tetragonal InHg$_{2}$AgSe$_{4}$ (I-42m); SOGGA; cell volume per atom: 27.8 A^3/atom
monoclinic ordered Na$_{1.5}$Li$_{0.5}$SrSe$_{2}$ (Cm); HSE06; cell volume per atom: 26.9 A^3/atom
trigonal ZnSnS$_{2}$ (P3m1); HSE06; cell volume per atom: 23.3 A^3/atom
tetragonal AlKGeO$_{4}$ (I-4); r2SCAN+D3(BJ)-ATM; cell volume per atom: 15.9 A^3/atom
MgTiRhAl (F-43m); PBEsol; cell volume per atom: 14.9 A^3/atom
monoclinic YSr$_{2}$SbO$_{6}$ (C2/m); HSE06; cell volume per atom: 14.0 A^3/atom
monoclinic ordered Mg$_{0.4}$Cd$_{0.4}$Hg$_{0.2}$Se$_{0.2}$Te$_{0.8}$ (Cm), (010) in-plane biaxial strain of -3%; PET-MAD-S 1.6+D3(BJ) (machine-learned potential); cell volume per atom: 31.7 A^3/atom
rhombohedral ordered CdS$_{0.5}$Se$_{0.25}$Te$_{0.25}$ (R3m), uniaxially strained by +1.5% along [1-100]; Stillinger-Weber (force field); cell volume per atom: 27.8 A^3/atom
orthorhombic ordered Hg$_{0.5}$Zn$_{0.5}$S$_{0.5}$Te$_{0.5}$ (I2$_{1}$2$_{1}$2$_{1}$), uniaxially strained by +0.75% along [001]; PET-MAD-S 1.6+D3(BJ) (machine-learned potential); cell volume per atom: 26.5 A^3/atom
orthorhombic FeB (Cmcm); r2SCAN+rVV10; cell volume per atom: 8.0 A^3/atom [observed: FeB (Pnma): volume = 8.23 Å³/atom (300 K, diffraction)]
InGa2BP4 (R3m), +1% biaxial strain in the (0001) plane; HSE06; cell volume per atom: 19.7 A^3/atom
triclinic ordered Cs$_{0.5}$K$_{0.5}$HO (P1); PBEsol; cell volume per atom: 16.0 A^3/atom